ZnS (space group Cm), Cu substituting for Zn (site 5 of 5), 1 in 15
functional: PBEsol
lattice constant a: 6.539 Å
lattice constant b: 3.773 Å
lattice constant c: 15.63 Å
mean distance from the doped site to its 4 nearest neighbours: 2.267 Å
change in volume per atom: -0.846 %

CuScAsCl (space group R3m, rhombohedral)
functional: PBE+D3(BJ)
lattice constant a: 3.840 Å
lattice constant c: 20.77 Å
density: 4.110 g/cm³
mean distance to the nearest neighbour: 2.456 Å
mean spacing of the layers: 6.924 Å

La2GaAlO6 (space group R-3, rhombohedral), Ge-on-Ga substitution (GeGa), 1 in 4
functional: PBE
lattice constant a: 5.535 Å
lattice constant c: 13.37 Å
mean distance from the doped site to its 6 nearest neighbours: 2.075 Å
change in volume per atom: 1.395 %

Na7Al3O8 (space group P-1, triclinic), Ga-on-Al substitution (GaAl) (site 2 of 3), 1 in 6
functional: r2SCAN
lattice constant a: 5.859 Å
lattice constant b: 7.949 Å
lattice constant c: 11.28 Å
mean distance from the doped site to its 4 nearest neighbours: 1.856 Å
change in volume per atom: 0.696 %

1T-HfS2 (space group P-3m1)
functional: r2SCAN+D3(BJ)
lattice constant a: 3.630 Å
lattice constant c: 5.880 Å
experimental value: a = 3.635 Å (CdI2 type)

low cristobalite (SiO2)
functional: PBEsol
lattice constant a: 5.014 Å
lattice constant c: 6.976 Å
experimental value: a = 4.957, c = 6.89 Å (10 K, diffraction)

rhombohedral B4C (space group R-3m), Si substituting for B (next to 5 B and 1 C), 8.33% Si
functional: PBEsol
lattice constant a: 5.745 Å
lattice constant c: 12.37 Å
mean distance from the doped site to its 6 nearest neighbours: 1.967 Å
change in volume per atom: 7.743 %

TaNbO5 (space group P1, triclinic), Ti-on-Ta substitution (TiTa) (site 3 of 3), 1 in 6
functional: r2SCAN
lattice constant a: 7.024 Å
lattice constant b: 7.113 Å
lattice constant c: 7.237 Å
mean distance from the doped site to its 5 nearest neighbours: 1.918 Å
change in volume per atom: -0.510 %

GeSi2N4 (space group Pm, monoclinic), C-on-N substitution (CN) (site 5 of 8), 1 in 16
functional: PBEsol
lattice constant a: 7.779 Å
lattice constant b: 2.985 Å
lattice constant c: 7.808 Å
mean distance from the doped site to its 3 nearest neighbours: 1.823 Å
change in volume per atom: 1.283 %

Ta3NbC4 (space group Pm-3m, cubic)
functional: PBE
lattice constant a: 4.476 Å

Mo2CuNiAl8 (space group P4/mmm, tetragonal), Si-on-Al substitution (SiAl), 1 in 16
functional: PBEsol
lattice constant a: 6.088 Å
lattice constant c: 5.502 Å
mean distance from the doped site to its 10 nearest neighbours: 2.769 Å
change in volume per atom: -0.863 %

MgZn5O6 (space group Cm), Cu substituting for Zn (site 5 of 5), 1 in 15
functional: r2SCAN
lattice constant a: 11.78 Å
lattice constant b: 3.250 Å
lattice constant c: 7.651 Å
mean distance from the doped site to its 4 nearest neighbours: 1.980 Å
change in volume per atom: -0.066 %